DFT results

r²SCAN+rVV10 gives hexagonal TaWMo₂Se₈ (space group P6̄m2, #187) (-1.5% biaxial strain in the (0001) plane) a lattice constant a of 3.297 Å, a lattice constant c of 26.29 Å, a density of 7.974 g/cm³, a mean distance to the nearest neighbour of 2.538 Å, a shortest distance from Mo to its first shell of neighbours of 2.528 Å and a longest distance from Mo to its first shell of neighbours of 2.528 Å.
r²SCAN predicts that hexagonal HfZrSbAs (space group P6̄m2, #187) has a lattice constant a of 3.918 Å, a lattice constant c of 13.26 Å, a density of 8.788 g/cm³ and a mean distance to the nearest neighbour of 2.738 Å.
HSE06 predicts that orthorhombic ordered In₀.₈₇₅Al₀.₁₂₅Sb (space group Amm2, #38) (-3% uniaxial strain along [010]) has a lattice constant a of 9.203 Å, a lattice constant b of 8.919 Å, a lattice constant c of 13.16 Å, a density of 5.550 g/cm³, a mean distance to the nearest neighbour of 2.763 Å and a shortest distance from In to its first shell of neighbours of 2.795 Å.
MACE-MPA-0 (machine-learned potential) predicts that monoclinic Ga₃Al₅PAs₇ (space group Pm, #6) has a bulk modulus of 79 GPa.
PBEsol gives Zr2Nb2CN3 (space group Imm2) a density of 7.467 g/cm³, a mean distance to the nearest neighbour of 2.219 Å, a lattice constant a of 3.078 Å, a lattice constant b of 11.33 Å, a lattice constant c of 5.384 Å and a mean distance from the Nb site to its 6 nearest neighbours of 2.257 Å.
rev-vdW-DF2 predicts that trigonal W₂MoS₂Se₂Te₂ (space group P3m1, #156) (+1.5% biaxial strain in the (0001) plane) has a reflectance at 589 nm of 41.29 %, a refractive index at 589 nm of 4.341, an extinction coefficient at 589 nm of 1.024, a refractive index at 193 nm of 1.792 and an extinction coefficient at 193 nm of 2.023.
LAK gives rhombohedral Ca₆MoWO₁₂ (space group R3̄, #148) (remark: doubtful) a mean electron mass of 4.33 electron masses.
r²SCAN gives Li2PbSnS2Se2 (space group P2) (P2 order with 44% unlike pairs) a volume of 24.1 Å³ per atom.
MN12-SX predicts that triclinic BiTe₂Br₄ (space group P1̄, #2) has a theoretical smallest direct gap of 1.671 eV.
PET-OMAD-S (machine-learned potential) gives SnSTe (space group F-43m) (on the lattice of ReSTe) a bulk modulus of 120 GPa.
optB88-vdW predicts that tetragonal CuInBr₄ (space group I4̄, #82) (remark: doubtful: it relaxed to a cell whose proportions differ from the given one's by over 8%) has a volume of 30.4 Å³ per atom.
HSE06+D3 gives monoclinic Hf₂TiSe₆ (space group C2/m, #12) (-1% uniaxial strain along [010]) a volume of 24.3 Å³ per atom.
BLYP gives cubic Au₂Ga (space group Fm3̄m, #225) a density of states within about 0.2 eV of the Fermi level of 0.393 states/eV per atom, a mean Fermi velocity of 11.27 10⁵ m/s, an elastic constant C11 of 78.69 GPa, an elastic constant C12 of 78.71 GPa and an elastic constant C44 of 8.92 GPa.
PBEsol predicts that cubic Sc₆MgZnO₂ (space group Fm3̄m, #225) (+1.6% biaxial strain in the (110) plane) has a theoretical band gap of 0.00 eV.
MACE-MPA-0 (machine-learned potential) gives Ca3Mn2CoRu3As6 (space group F222) a volume of 18.0 Å³ per atom.
r²SCAN gives Cu2SiSe3 (space group P21/c) (-1.5% biaxial strain in the (001) plane) a hole mass (harmonic mean over directions) of 1.031 m_e.
PBEsol predicts that tetragonal PtMn₈ (space group I4/mmm, #139) has a density of states within about 0.2 eV of the Fermi level of 1.295 states/eV per atom.
rev-vdW-DF2 predicts that monoclinic TiSn₂PtS₈ (space group Cm, #8) (at 4 GPa) has a volume of 19.1 Å³ per atom.
PBEsol gives trigonal BaYO₆I (space group P312, #149) a theoretical smallest direct gap of 2.303 eV.
r²SCAN+rVV10 gives triclinic C₈H₂₆Al₂N₄ (space group P1̄, #2) a mean electron mass of 1.11 electron masses.
PBEsol gives tetragonal LaLuAl₂O₆ (space group P4/mmm, #123) (at 6 GPa) a volume of 10.0 Å³ per atom.
HSE06 predicts that rhombohedral CdAl₄Sb₄O (space group R3m, #160) has a density of 4.482 g/cm³, a mean distance to the nearest neighbour of 2.454 Å, a lattice constant a of 4.290 Å, a lattice constant c of 50.45 Å and a mean distance from the O site to its first shell of neighbours of 1.745 Å.
PBEsol gives Mg2Si (space group Pnma) (-1.6% uniaxial strain along [001]) a volume of 19.2 Å³ per atom. Measurements on unstrained Mg2Si (Fm-3m) find a volume of 21.22 Å³/atom (diffraction).
PBEsol predicts that triclinic Sn₄Pb₄SeSTe₆ (space group P1̄, #2) (remark: doubtful: the gap is so narrow that the bands may be crossed or inverted) has a theoretical smallest direct gap of 0.054 eV.
r²SCAN predicts that cubic Mg₆WO₈ (space group Fm3̄m, #225) has a density of 4.994 g/cm³, a mean distance to the nearest neighbour of 2.077 Å, a lattice constant a of 8.475 Å and a mean distance from the W site to its 6 nearest neighbours of 2.028 Å.
MACE-MPA-0 (machine-learned potential) gives B20 MnSi (space group P213) (+1.5% uniaxial strain along [001], other dimensions held) an energy relative to the unstrained cell of 2.712 meV/atom and a uniaxial stress, positive in tension of 4.827 GPa.
PET-MAD-S 1.6 (machine-learned potential) gives BaZnGa2In (space group I-4m2) a volume of 23.7 Å³ per atom.
PET-OMat-S (machine-learned potential) predicts that RbCuAg2Se2 (space group C2/m) has a shear modulus (Hill average) of 6.79 GPa, a Young's modulus (Hill average) of 17.19 GPa, a Poisson's ratio (Hill average) of 0.266, a longitudinal speed of sound in a polycrystal of 2.159 km/s, a transverse speed of sound in a polycrystal of 1.218 km/s and an elastic Debye temperature of 127.6 K.
SCAN+rVV10 predicts that monoclinic Zr₂Nb₂Cr₆CoNi (space group P2/m, #10) (on the lattice of Ta2Nb2Cr6CoNi) has a density of states within about 0.4 eV of the Fermi level of 1.159 states/eV per atom.
HSE06 predicts that orthorhombic Rb₂NiBrCl₂I (space group Amm2, #38) has a theoretical band gap of 2.66 eV.
HSE06+D3(BJ) gives orthorhombic ScOI (space group Pmmn, #59) a mean electron mass of 1.31 electron masses.
PBEsol predicts that delafossite AgAlO₂ (space group R3̄m, #166) (+0.75% uniaxial strain along [11-20]) has an onset of strong absorption (10 per μm) of 2.877 eV, a reflectance at 589 nm of 21.59 %, a refractive index at 589 nm of 2.736, an extinction coefficient at 589 nm of 0.000, a refractive index at 193 nm of 0.934 and an extinction coefficient at 193 nm of 0.842.